First-principles data

Within revM06, CaHN (Pnma, No. 62) (keeping the SrHN lattice) is found to have a calculated electronic band gap of 4.59 eV.
GaIn₄N₅ (I-4m2, No. 119) was studied in r²SCAN+rVV10 (remark: doubtful: the gap is so narrow that the bands may be crossed or inverted), where its calculated electronic band gap equals 0.10 eV. Experimentally, Ga0.2In0.8N (alloy, P63mc) has a band gap of 0.98 eV (film, 10 K, photoluminescence).